DFT results

Formula; Space group; System; Functional; Remark; Incompressibility [GPa]; experiment
cattierite (cobalt disulfide); -; -; HSEsol, Reuss's bound, as under hydrostatic pressure; -; 94; bulk modulus = 94 GPa (X-ray diffraction in a diamond anvil cell)
akimotoite (MgSiO3); R-3; -; B3LYP; -; 203; bulk modulus = 212 GPa (ilmenite, adiabatic)
rock-salt CaO; Fm-3m; -; rev-vdW-DF2; -; 112; bulk modulus = 114 GPa
sodium iodide; Fm-3m, No. 225; -; RPBE; -; 12; bulk modulus = 14.5 GPa
half-Heusler ErPdBi; -; -; DFT (PBE); -; 81; -
chalcopyrite copper gallium diselenide; -; -; OFR2; -; 72; bulk modulus = 71 GPa (chalcopyrite)
antiferroelectric potassium cyanide; -; -; r2SCAN+rVV10, Reuss's bound, as under hydrostatic pressure; -; 18; KCN (cubic, Fm-3m): bulk modulus = 14.3 GPa (single crystal, 298 K, derived from single-crystal elastic constants)
NaCl-type potassium bromide; -; on the r2SCAN+rVV10 structure; AFQMC, under hydrostatic pressure; in a supercell of 8 atoms, carried to the infinite crystal by the RPA; 16; bulk modulus = 15 GPa (adiabatic)
niobium triselenide; P2_1/m, No. 11; -; HSE06+D3, Reuss's bound, as under hydrostatic pressure; -; 57; -
gadolinium orthoferrite perovskite; -; -; DFT (PBE); -; 165; bulk modulus = 182 GPa (GdFeO3-type perovskite, isothermal, from high-pressure compression)
eskolaite (chromia); -; -; PET-OMat, Reuss's bound at 300 K, on a structure that the potential relaxed and DFT didn't; -; 188; bulk modulus = 234 GPa (eskolaite, single crystal, 298 K, adiabatic)
cubic indium phosphide; F-43m, No. 216; -; DFT (LDA); -; 71; bulk modulus = 71 GPa (from measured elastic constants)
rhombohedral Bi2Se3; R-3m; -; LDA, Reuss's bound, as under hydrostatic pressure; -; 43; bulk modulus = 53 GPa (rhombohedral tetradymite, 300 K, high-pressure powder XRD)
szomolnokite (FeSO4·H2O); C2/c, No. 15; -; rVV10; -; 54; bulk modulus = 45 GPa (high-pressure diffraction)
rock-salt rubidium bromide; Fm-3m, No. 225; -; r2SCAN+D3; -; 15; bulk modulus = 13.7 GPa (295 K, average of room-temperature measurements in Landolt-Börnstein)
tetragonal barium tungstate; -; -; revTPSS; -; 58; bulk modulus = 57 GPa (scheelite, powder x-ray diffraction under pressure)
YAB (YAB); -; -; r2SCAN+D3, Reuss's bound, as under hydrostatic pressure; -; 200; -
cubic rubidium borohydride; F-43m, No. 216; -; DFT (r2SCAN); -; 14; RbBH4 (Fm-3m): bulk modulus = 14.5 GPa
mercury telluride; F-43m, No. 216; -; HSE06+D3; -; 48; bulk modulus = 47.5 GPa (zincblende, low-temperature limit)
Ti3SiC2; P63/mmc; -; vdW-DF3-opt2; -; 191; bulk modulus = 190 GPa
half-Heusler LaPdBi; -; -; HSE06+D3; -; 89; -
B2 nickel monoaluminide; -; -; vdW-DF2; -; 142; bulk modulus = 158 GPa